Computed values

Ti3ReCo2 [P4/mmm, no. 123] by r2SCAN+rVV10 -> formation energy -0.37 eV/atom
GaAl3N4 [C2/m, no. 12] by HSE06 -> calculated VBM–CBM gap 4.64 eV [expt.: GaAl3N4 (alloy, P63mc): band gap 5.2 eV (film, doped, 295 K, photoluminescence)]
Cd4SSe2Te [P4mm, no. 99] by PET-MAD-S 1.6 (machine-learned potential) -> single-crystal elastic constant C44 23.15 GPa, ν_H 0.310, polycrystalline longitudinal sound velocity 3.578 km/s, transverse sound velocity v_t of the polycrystalline aggregate 1.878 km/s, elastic Debye temperature θ_D 216.9 K
K2Na2PbO4 [C2/m] by SCAN (remark: doubtful: it includes the strain energy of another functional's geometry) -> formation energy -1.43 eV/atom
La2AsTe [R3m, no. 160] by SCAN+rVV10 -> cell volume per atom 31.8 Å³/atom
InAl7N5AsP2 [Pm, no. 6], uniaxially strained by +2% along [010], zero transverse strain by GGA-PBEsol (remark: without LO-TO splitting) -> highest optical phonon frequency at Γ 701 1/cm
MnFePdGa [F-43m, no. 216] by PBEsol+SOC -> calculated VBM–CBM gap 0.00 eV
In3Ga5As8 [P3m1, no. 156] by N12-SX -> calculated VBM–CBM gap 0.69 eV
NaLi2Sb [Fm-3m, no. 225] by r²SCAN -> formation energy -0.71 eV/atom
CaRhPtO6 [P312] by r²SCAN -> mass density 6.272 g/cm3, average nearest-neighbor distance ⟨d_NN⟩ 1.996 Å, a 5.180 Å, cell length c 4.946 Å, average Rh-site bond length (6 nearest neighbors) 1.946 Å
ScHfRhZn [P4mm, no. 99] by GGA-PBEsol -> formation energy -0.60 eV/atom
HfZrPtSe6 [P3m1, no. 156], +0.5% biaxial strain parallel to (0001) by sX-LDA -> energy relative to the unstrained structure 0.552 meV atom⁻¹, mean in-plane stress (negative in compression) 0.831 GPa
Li2Ta3Nb3O16 [C2, no. 5] by r²SCAN -> cell volume per atom 11.5 Å³/atom
CsPdBr3 [C2/m, no. 12], +4.5% biaxial strain parallel to (100) by GGA-PBEsol -> calculated smallest valence-to-conduction band gap at the same k-point 1.259 eV
palmierite-type Ba3Nb2O8 [R-3m, no. 166] by r2SCAN+D3(BJ)-ATM -> cell volume per atom 17.3 Å³/atom [expt.: volume 17.29 Å³/atom (diffraction)]
Cs2LiOCl [P4/mmm, no. 123] by r²SCAN -> formation energy -1.73 eV/atom
Ba3MoO6 [R-3, no. 148] by GGA-PBEsol -> formation energy -2.62 eV/atom
SrPtTe [I4_1md, no. 109] by WC -> DOS within ~0.2 eV of E_F 0.254 states/eV per atom
Rb2PdCl2FBr [Amm2] by r²SCAN -> average electron effective mass 1.20 m_0
AuAgAl2 [P4/mmm] by v2-sregTM -> calculated VBM–CBM gap 0.00 eV
Sr2Zn3CdGe2Si2 [C2, no. 5] by SOGGA (remark: doubtful: the cell and its end members may not have kept one structure) -> ΔE_mix vs. I4mm SrZn2GeSi and I4mm SrCd2GeSi 12.04 meV atom⁻¹
Ir2PdZn3 [Cmmm, no. 65] by PET-OMAD-S (machine-learned potential) -> lowest zone-center optical phonon frequency (negative if imaginary) 51.29 1/cm
RbGdIn2I6 [R3, no. 146] by GGA-PBEsol -> formation energy -1.20 eV/atom
FeN4 [P-1], -3% biaxial strain in the (001) plane by LDA -> DOS within ~0.2 eV of E_F 0.347 states/eV per atom, spin polarization around the Fermi energy -38.50 %, largest local spin magnetic moment μ_spin 0.157 μB
Cu3Sn [P6_3/mmc, no. 194] by HISS (remark: doubtful) -> DOS within ~0.2 eV of E_F 0.179 states/eV per atom
SiO2 [Cc, no. 9], +0.8% biaxial strain parallel to (010) by GGA-PBEsol -> calculated VBM–CBM gap 5.59 eV [expt.: unstrained SiO2 (phase not stated): band gap 9.0 eV (indirect)]
Ti3IrRhIn3 [P-6] by PET-MAD-S 1.6 (machine-learned potential) -> single-crystal elastic constant C44 66.00 GPa, ν_H 0.299, polycrystalline longitudinal sound velocity 4.788 km/s, transverse sound velocity v_t of the polycrystalline aggregate 2.562 km/s, elastic Debye temperature θ_D 327.3 K
Zr3PdAl3Si2 [P-62m, no. 189] by GGA-PBEsol -> lowest zone-center optical phonon frequency (negative if imaginary) 108.1 1/cm, basal-plane ρ_e-ph at room temperature 110.0 μΩ·cm, phonon-induced electrical resistivity in the c direction at room temperature 134.5 μΩ·cm, e-ph coupling constant 0.871, electron mean free path at room temperature 2.157 nm
Hf2Zr2As [P-3m1, no. 164] by SevenNet-l3i5 (machine-learned potential) -> single-crystal elastic constant C44 48.34 GPa, ν_H 0.372, polycrystalline longitudinal sound velocity 4.062 km/s, transverse sound velocity v_t of the polycrystalline aggregate 1.833 km/s, elastic Debye temperature θ_D 216.7 K
TaW [Cmme, no. 67] by MS-PBEl -> DOS within ~0.2 eV of E_F 0.672 states/eV per atom, average v_F 6.024 10⁵ m/s
NaBrF2 [P63/mmc] by GGA-PBEsol -> directionally averaged hole effective mass (harmonic mean) 1.315 m_0
rock salt CdS [Fm-3m, no. 225], uniaxially strained by +4.5% along [001], zero transverse strain by r²SCAN -> energy relative to the unstrained structure 14.58 meV atom⁻¹, σ (uniaxial, tension positive) 4.661 GPa